DFT results

[hybrid DFT (HSE06)] CaTiAsI (space group Pmm2): largest local spin magnetic moment μ_spin = 1.312 Bohr magnetons
[rev-vdW-DF2] FeNiCl4 (space group C2/m), +1.6% strain along the [010] axis, no transverse cell relaxation: largest local spin magnetic moment μ_spin = 3.549 Bohr magnetons, strain-induced change in total energy = 0.867 meV atom⁻¹, tension-positive uniaxial stress = 1.271 GPa
[DFT (PBEsol)] GeMoTe3, two-dimensional crystal (remark: doubtful): largest local spin magnetic moment μ_spin = 0.000 Bohr magnetons, density of states within about 0.2 eV of the Fermi energy = 0.546 states/eV per atom, spin polarization near E_F = 67.32 %
[DFT (r2SCAN)] CuCr2F7 (space group C2/c): largest local spin magnetic moment μ_spin = 2.860 Bohr magnetons
[PBE+U] Cs2Bi2Cr2O7 (space group C2/m): largest local spin magnetic moment μ_spin = 2.800 Bohr magnetons
[DFT (r2SCAN)] MgCr2O4 (space group Fd-3m) (remark: not the ground state): largest local spin magnetic moment μ_spin = 2.890 Bohr magnetons; vs experimental value: ordered moment 2.2 μB (spinel, for Cr)
[DFT-LDA] AgCrTe2 (space group R3m): largest local spin magnetic moment μ_spin = 3.433 Bohr magnetons
[DFT (PBE)] CaMnAsBi (space group I4/mmm): largest local spin magnetic moment μ_spin = 3.540 Bohr magnetons
[DFT (PBE)] LuCoIn4 (space group P2/m): largest local spin magnetic moment μ_spin = 0.690 Bohr magnetons
[SCAN] CuAlCr4S8 (space group F-43m), P = 4 GPa: largest local spin magnetic moment μ_spin = 2.924 Bohr magnetons; vs experimental value: CuAlCr4S8 (F-43m) at ambient pressure: ordered moment 2.2 μB (for Cr, 2 K, powder neutron diffraction)
[PBE+U] CoO (space group R3m), -3% biaxial strain in the (0001) plane: largest local spin magnetic moment μ_spin = 2.547 Bohr magnetons; vs experimental value: unstrained CoO (NaCl type): ordered moment 3.8 μB (for Co, low temperature, type 2 structure, moment 11.5 deg from [001], neutron diffraction)
[DFT (r2SCAN)] vanadium(IV) sulfide, two-dimensional crystal: largest local spin magnetic moment μ_spin = 0.931 Bohr magnetons